We ran WC on K2Na2PdPtAs4 [C2/m] (remark: doubtful: it includes the strain energy of another functional's geometry) and found that its energy of formation is -0.47 eV/atom.

Experimentally, CaIn2S4 (Fd-3m) has a volume of 22.33 Å³/atom (diffraction). We ran PBEsol on the calcium indium sulfide CaIn2S4 [I422] and found that its volume is 23.6 Å³/atom.

When the tantalum palladium nickel telluride TaPdNiTe3 [P21/m] is calculated with r2SCAN+D3(BJ), the mean spacing of the layers is 6.877 Å.

When intermetallic Zr3Co2PtAl3(10-10) [P-62m] (18.0 Å thick film) is calculated with HSE06, the work function is 3.78 eV.

When the (11-20) surface of Zr4AlC2Sb [P-6m2] (8.3 Å film) is calculated with HSE06, the work function is 3.35 eV.

We ran LDA on Cr4Fe [C2/m] and found that its density of states within about 0.2 eV of the Fermi level is 1.034 states/eV per atom, its spin polarisation near the Fermi level is 9.55 % and its largest spin moment on one atom is 1.357 μB.

We ran MACE-MPA-0 (machine-learned potential) on the niobium molybdenum nitride Nb3MoN4 [Amm2] and found that its energy of formation is -0.89 eV/atom.

When an As_Se center (next to 4 Zn) in HgZn2SeTe2 [P3m1] (site fraction 1/6) is calculated with r2SCAN0 (remark: doubtful), the net spin moment of the cell is 0.000 μB and the largest spin moment on one atom is 0.099 μB.

When a Nb_Pt center in fluorite-type PtSn2 (site fraction 1/8) is calculated with r2SCAN+SOC (remark: doubtful), the substitution energy is 2.37 eV.

We ran LDA on a Pb_Sn center (site 1 of 7) in Sn7Ge6Si3 [Pm] (site fraction 1/14) (remark: doubtful: it includes the strain energy of another functional's geometry) and found that its substitution energy is 0.43 eV.

We ran PBEsol on a neutral Vac_Cs center in cesium silver arsenide Cs2AgAs [Cmcm] (supercell size: 32 atoms) (remark: doubtful) and found that its net spin moment of the cell is 0.213 μB and its largest spin moment on one atom is 0.030 μB.

When In2SbSe [P4/mmm] is calculated with r2SCAN+SOC, the density of states within about 0.4 eV of the Fermi level is 0.304 states/eV per atom.

We ran LDA on Sb4TeSe5 [Cm] (remark: doubtful: the gap is so narrow that the bands may be inverted) and found that its mean electron mass is 0.40 m_e.

When a Hf_Lu center in yttrium lutetium tantalum oxide YLu2TaO7 [Cmcm] (site fraction 1/8) is calculated with PBEsol, the calculated widest gap near the Fermi level is 2.145 eV and the calculated gap between filled and empty levels is 0.580 eV.

We ran PBEsol on the (001) surface of MnCoGe [Pnma] (7.0 Å film) and found that its work function is 4.58 eV.

When a thin film exposing the (010) face of lithium thallium chloride Li2TlCl3 (film thickness ~8 Å, plane indexed on the ordered lattice, Rb replacing the outermost Tl atoms) is calculated with r2SCAN, the ionization energy is 6.25 eV.

When Mg3Hg2STe4 [Cm] is calculated with PBEsol, the volume is 31.7 Å³/atom.

When Sn3Sb2As [I4/mmm] is calculated with PBEsol, the density of states within about 0.4 eV of the Fermi level is 0.464 states/eV per atom.

We ran r2SCAN on a Cd_Zn center (site 1 of 4) in intermetallic ZrTi3Zn8 [P3m1] (site fraction 1/24) and found that its density of states within about 0.4 eV of the Fermi level is 0.441 states/eV per atom, its spin polarisation near the Fermi level is -7.14 %, its net spin moment of the cell is 16.34 μB and its largest spin moment on one atom is 1.413 μB.

When a Co_V center in Nb4VC2N3 [P3m1] (site fraction 1/4) is calculated with r2SCAN+rVV10, the density of states within about 0.4 eV of the Fermi level is 0.372 states/eV per atom, the spin polarisation near the Fermi level is 1.44 % and the largest spin moment on one atom is 1.807 μB.

When Sc2TeSe [P-6m2] is calculated with PBEsol, the density of states within about 0.4 eV of the Fermi level is 0.725 states/eV per atom.

We ran PBEsol on a neutral Ni vacancy (12-fold site) in Ni6Zn2C [P4/mmm] (36-atom cell, from the pure elements) and found that its defect formation energy is 1.55 eV.

We ran r2SCAN+rVV10 on a neutral Vac_Cu center in intermetallic Ti2Rh9Cu [P4/mmm] (48-atom simulation cell, with respect to the elemental phases) (remark: doubtful: it includes the strain energy of another functional's geometry) and found that its defect formation energy is 1.71 eV.

We ran r2SCAN+rVV10 on a neutral Al_i center in lithium aluminum sulfide Li5AlS4 [P21/m] (40-atom simulation cell, with respect to the elemental phases) and found that its defect formation energy is 4.95 eV.

When a B_N center (site 1 of 2) in Zr7C3N4 [C2/m] (site fraction 1/12) is calculated with HSE06, the density of states within about 0.4 eV of the Fermi level is 0.202 states/eV per atom.

When a (100) slab of barium zinc aluminum silicide BaZnAlSi2 [I-4m2] (6.7 Å thick film) is calculated with r2SCAN, the calculated band gap is 0.00 eV.

We ran PBEsol on an Au_Co center (site 2 of 2) in ruthenium cobalt silicide RuCo3Si8 [Fmmm] (site fraction 1/6) and found that its substitution energy is 1.55 eV.

We ran SevenNet-l3i5 (machine-learned potential) on a Na_Bi center in rhombohedral Bi2Se3 (site fraction 1/14) (remark: doubtful: it includes the strain energy of another functional's geometry) and found that its substitution energy is -0.61 eV.

When the (110) surface of Ta3In [P4/mmm] (7.2 Å film) is calculated with LDA (remark: doubtful: it includes the strain energy of another functional's geometry), the surface energy is 2.25 J/m2.

When Zr4I8Br3Cl [Cm] is calculated with r2SCAN+D3(BJ), the energy of mixing from ZrI2Cl and ZrI2Br in the Amm2 structure is 0.123 meV/atom.

When Bi substituting for Te in Sn3Te2S2 [P-1] (1 in 10) is calculated with r2SCAN+D3(BJ), the density of states within about 0.4 eV of the Fermi level is 0.336 states/eV per atom.

When a neutral Co_Sn center in intermetallic MnCo2Sn [P4/mmm] (32-atom simulation cell, with respect to the elemental phases) is calculated with r2SCAN, the defect formation energy is -0.16 eV.